Computed values

Compound, Symmetry, System, Method, Remark, Calculated VBM–CBM gap [eV], expt.
yttrium aluminum nitride (YAl3N4), #47, -, r2SCAN+rVV10, -, 2.1, -
ordered Mg0.2Zn0.8S, #44, -, r2SCAN, -, 2.9, -
NiCu, -, "(100) film, about 8 Å thick ({111} on the underlying cubic axes), with Fe for the outermost Cu", WC, -, 0.0, -
Li2ClF, #123, -, HSE06, -, 8.0, -
Ga2AlNAs2, #119, -, HSE06, -, 0.6, -
RbLi2I3, Immm, -, HSE06@PBE, -, 4.4, -
CsAuZrN2, P-4m2, -, PBEsol, doubtful: the gap is so narrow that the bands may be crossed or inverted, 0.0, -
magnesium zinc oxide (MgZn2O3), #44, -, HSE06, -, 3.1, "MgZn2O3 (alloy, P63mc): band gap 3.99 eV (film, optical transmission)"
GaN, -, "(110) film, about 8 Å thick, with Al for the outermost Ga", HSE06@PBE, -, 2.9, -
scandium copper indium oxide (ScCu2InO4), #12, "(010) face, 4.9-Å-thick slab", PBEsol, -, 0.7, -
PbSnSeTe, #160, -, PBEsol, doubtful: the gap is so narrow that the bands may be crossed or inverted, 0.1, -
MnBi, P63/mmc, "(10-10) surface, 14.6 Å film", PBEsol, -, 0.0, "bulk MnBi (low-temperature phase, NiAs type, P63/mmc): band gap 0 eV (metallic, no gap)"
InAl2N3, Cmc21, -, PBE0@PBE, -, 4.1, -
CdTeMoO6, #113, -, optB88-vdW, -, 3.1, band gap 3.59 eV (tetragonal)
KO3Br, #160, "(11-20) face, 11.8-Å-thick slab", r2SCAN, -, 4.6, -
PtSTe, #156, "atomically thin sheet, N = 2 layers", PBE, -, 0.0, -